InAl₃Sb₂As₂ (Pmm2, no. 25)
functional: DFT-PBEsol
E_f: -0.20 eV per atom

Ta₂SrBa₃O₉ (P3̄m1, no. 164), (112̄0) plane strained biaxially by +1.6%, remaining dimensions unchanged
functional: HSEsol
theoretical direct band gap: 5.002 eV

GeSSe (Pc, no. 7)
functional: DFT-PBE
electron effective mass: 0.65 m0

ZrHf₄O₁₀ (C2/m, no. 12)
functional: DFT-PBEsol
remark: doubtful
electron effective mass: 0.94 m0

lithium barium fluoride (Pm3̄m, no. 221)
functional: optB88-vdW
theoretical direct band gap: 6.772 eV
lab value: optical gap 10.08 eV (single crystal, VUV absorption edge)

Si₃GeO₈ (R3̄, no. 148)
functional: PET-OMAD-S+D3(BJ) (machine-learned potential)
GH: 208.5 GPa
E_Hill: 511.0 GPa
elastic stiffness constant C11: 559.3 GPa
elastic stiffness constant C12: 163.0 GPa
elastic stiffness constant C13: 195.8 GPa
elastic stiffness constant C33: 567.3 GPa

Pb₂SnS₃ (I4/mmm, no. 139), uniaxial [001] strain of +1.5%, laterally clamped
functional: PET-OMAD-S (machine-learned potential)
strain energy: 2.254 meV/atom
longitudinal stress in uniaxial tension (+) or compression (−): 1.870 GPa

NbTaLi₂S₆ (R3̄, no. 148)
functional: DFT-PBEsol
atomic volume: 18.4 Å3/atom

TiAs (P63/mmc), +1.5% shear strain between [1-100] and [11-20]
functional: DFT-PBEsol
theoretical electronic band gap: 0.00 eV

magnesium iodide, 2D sheet
functional: DFT-PBE
theoretical direct band gap: 4.131 eV

Mo₃WN₂ (Imm2, no. 44), (001) biaxial strain, ε = +3%
functional: DFT-PBE
atomic volume: 12.4 Å3/atom

GaBN₂ (P3m1, no. 156)
functional: DFT (LDA)
theoretical direct band gap: 3.246 eV